Calculations on the (110) facet of MgHgS2 (space group P4/mmm, #123) (film thickness 10.7 Å) with PBE (remark: doubtful) yield an average DOS within approximately ±0.2 eV of the Fermi level of 0.158 states/eV per atom.

Calculations on oxygen-site nitrogen (site 5 of 6) in Ga2Zn3O6 (space group R3m, #160) (16.7% N-doped) with PBE yield a total spin magnetic moment of the cell of 0.959 μ_B and a largest atomic spin magnetic moment of 0.542 μ_B.

With PBEsol, we obtain for an isolated sheet of Sb2S3 a valence band maximum below the vacuum level of 6.07 eV.

With PBE, we obtain for the (100) facet of NiCoFe (space group Imm2, #44) (film thickness 6.2 Å) an electron work function of 4.33 eV.

Calculations on the (110) facet of B3 ZnO (film thickness 6.4 Å) with MACE-MPA-0+D3(BJ) (machine-learned potential) yield an E_surf of 1.24 J m-2.

Calculations on the (010) facet of M'-TaYO4 (space group P2/c, #13) (film thickness 10.8 Å) with SevenNet-l3i5 (machine-learned potential) yield an E_surf of 0.58 J m-2.

With LAK, we obtain for a neutral O vacancy in spinel MgRh2O4 (space group Fd-3m) (28-atom cell) a calculated largest Eg near the Fermi energy of 1.383 eV and a calculated highest occupied to lowest unoccupied eigenvalue gap of 1.383 eV.

With PBEsol, we obtain for carbon-site phosphorus in Ti3C2Si (space group P63/mmc, #194) (substitution level 1/16) an average DOS within approximately ±0.4 eV of the Fermi level of 0.320 states/eV per atom.

Calculations on tungsten-site niobium in WNa2O4 (space group Fd-3m, #227) (substitution level 1/4) with PBE yield a lattice constant a of 9.272 Å, an avg. dopant–NN distance (4 neighbors) of 1.865 Å and a change in average atomic volume of 0.753 %.

With HSE03, we obtain for the (10-10) facet of wurtzite InP (space group P63mc, #186) (film thickness 7.3 Å) a calculated minimum direct band gap of 1.686 eV. In experiments on InP (P63mc), the band gap is 1.42 eV (nanostructure, 300 K, photoluminescence).

Calculations on tin-site arsenic in A15 SnNb3 (space group Pm-3n, #223) (substitution level 1/8) with PET-MAD-S 1.6 (machine-learned potential) yield an energy of substitution of -0.84 eV.

With rigid-ion Morse (force field), we obtain for Sn3GeO8 (space group I-42m, #121) a volume of 11.2 Å³ per atom.

With PBE, we obtain for AlScLa2O6 (space group R-3, #148) (remark: doubtful) an effective mass of electrons of 2.87 m0.

With LDA, we obtain for the (010) facet of Ca4PAsI2 (space group C2/m, #12) (film thickness 4.4 Å) a calculated minimum direct band gap of 1.852 eV.

With rVV10, we obtain for a sheet of AgNO2 (space group Imm2) (3 layers) an energy of cleavage of 0.59 J m-2.

With MS2, we obtain for the (11-20) facet of Mg3SSe2 (space group P3m1, #156) (film thickness 8.3 Å) an electron affinity χ of 3.07 eV.

Calculations on the (010) facet of Ga3As2Sb (space group Imm2, #44) (film thickness 12.3 Å) with PBEsol yield an E_surf of 0.69 J m-2.

With SevenNet-l3i5 (machine-learned potential), we obtain for MgZnSnGeO6 (space group R3) a G_Hill of 57.55 GPa, a VRH Young's modulus of 151.1 GPa, an elastic tensor component C11 of 278.7 GPa, an elastic tensor component C12 of 121.7 GPa, an elastic tensor component C13 of 61.63 GPa and an elastic tensor component C33 of 197.5 GPa.

With HSE06, we obtain for a neutral Ge interstitial in Sc2Ge2Te5 (space group P-3m1) (36-atom cell) a calculated highest occupied to lowest unoccupied eigenvalue gap of 0.000 eV.

With optB88-vdW, we obtain for indium-site cadmium in InNb2C MAX phase (12.5% Cd-doped) an average DOS within approximately ±0.4 eV of the Fermi level of 0.441 states/eV per atom.

With r2SCAN, we obtain for an isolated sheet of MoWSe3S (remark: doubtful) a valence band maximum below the vacuum level of 5.40 eV.

With PBE0@PBE, we obtain for Bi2O2Se (space group I4/mmm) a calculated minimum direct band gap of 2.780 eV.

With PBE+D3, we obtain for neutral lithium at an interstitial site in SeS2 (space group C2, #5) (24-site supercell, μ_Se at the Se-rich limit) (remark: doubtful: it includes the strain energy of another functional's geometry) a formation energy E_f of -0.73 eV.

Calculations on the (001) facet of FeB-type MnB (space group Pnma, #62) (film thickness 6.2 Å) with PBE yield an E_surf of 3.26 J m-2.

Calculations on Ga3InSc4N8 (space group P2/m, #10) with PBEsol yield a bulk elastic modulus of 176 GPa.

Calculations on AlScB2N4 (space group Pm, #6) with PBEsol yield a mass per unit volume of 3.547 g/cc, an average nearest-neighbour interatomic distance of 1.675 Å, a lattice constant a of 4.539 Å, a b lattice parameter of 2.902 Å, a cell length c of 5.316 Å and a conventional unit cell angle β of 90.32 °.

Calculations on SnCuAg2 (space group Pmmn, #59) with RPBE yield a volume of 18.7 Å³ per atom.

With PET-MAD-S 1.6+D3(BJ) (machine-learned potential), we obtain for an isolated sheet of GaInSe2 (space group P63mc, #186) (1L) an energy of cleavage of 0.31 J m-2.

With PBE, we obtain for the (11-20) surface of AgBiS2 (space group R-3m) (6.0 Å film) (remark: doubtful: it includes the strain energy of another functional's geometry) an E_surf of 0.54 J m-2.

With SevenNet-l3i5 (machine-learned potential), we obtain for SnGeSiN4 (space group P21/m, #11) a G_Hill of 55.52 GPa, a VRH Young's modulus of 149.4 GPa, a Poisson's ratio (Hill) of 0.345, a theoretical Vickers hardness (Hv, empirical model) of 8.383 GPa, an isotropic aggregate VP of 6.947 km s⁻¹ and a transverse acoustic velocity vT in polycrystalline form of 3.378 km s⁻¹.

Calculations on oxygen-site chlorine (site 2 of 2) in Ti3Sr2BaO9 (space group P-3m1, #164) (substitution level 1/18) with HSE06 yield a calculated largest Eg near the Fermi energy of 2.911 eV and a calculated highest occupied to lowest unoccupied eigenvalue gap of 0.000 eV.

Calculations on an isolated sheet of ZrPbS2F2 (space group P4mm, #99) (1L) with PBE+D3(BJ) (remark: doubtful) yield a valence band maximum below the vacuum level of 6.76 eV.